First-principles data

## cubic AlSb (110), t_film = 8.7 Å
PBE results
conduction band minimum below the vacuum level: 4.16 eV
expt.: electron affinity 3.65 eV (single crystal, (110) face, photoelectric threshold minus gap)

## GaAlN2 [R-3m], (11-20) surface, 7.3 Å film
LDA results
remark: doubtful: the gap is so narrow that the bands may be crossed or inverted
calculated lowest direct bandgap: 0.050 eV

## tetragonal ThSiO₄ (110) [I4₁/amd, no. 141], t_film = 10.1 Å
r²SCAN results
mean nearest-neighbour distance: 1.753 Å
film thickness measured between the outermost atomic centers: 9.387 Å
minimum nearest-neighbour distance: 1.627 Å

## NiTe₂, film with its surfaces parallel to the (10-10) planes, roughly 10 Å in thickness, outermost Te sites occupied by I
PBE results
mean density of states in a window of roughly ±0.2 eV centred on E_F: 0.458 states/eV per atom

## tetragonal Hf₂GeSiO₈ [I-4, no. 82], neutral antisite Ge on the Hf sublattice (site 2 of 2), supercell size: 24 atoms
HSE06@PBE results
calculated width of the largest electronic gap close to E_F: 3.843 eV
calculated gap between the highest occupied and lowest unoccupied levels: 3.843 eV

## TiO2 [Pnma], (001) surface, 13.5 Å film
PBEsol results
ionization energy: 6.65 eV
expt.: TiO2 (P42/mnm): ionisation energy 7.36 eV (single crystal, (001) face, photoelectron spectroscopy)

## monoclinic Li₄SiGeO₆ [Cm, no. 8]
rigid-ion Morse (force field) results
bulk modulus: 71 GPa

## hexagonal NiTe (11-20), t_film = 4.0 Å
PBE results
work function: 4.12 eV

## monoclinic TiGeSi [C2/c, no. 15], neutral antisite Ge on the Ti sublattice, 36 atoms per supercell, pure elements as reference
r²SCAN results
defect formation enthalpy ΔH_f: 4.77 eV

## tetragonal LaBiO₂I₂ [P4mm, no. 99]
PBE+D4 results
calculated bandgap: 1.64 eV

## 4H-SnSe₂ [P6₃mc, no. 186], two-dimensional (2D) nanosheet, 5-layer-thick film
PET-MAD-S 1.6+D3(BJ) (machine-learned potential) results
cleaving energy: 0.32 J m-2

## MgTe, (001) film, about 12 Å thick, with S for the outermost Te
r²SCAN+SOC results
ionization energy: 4.65 eV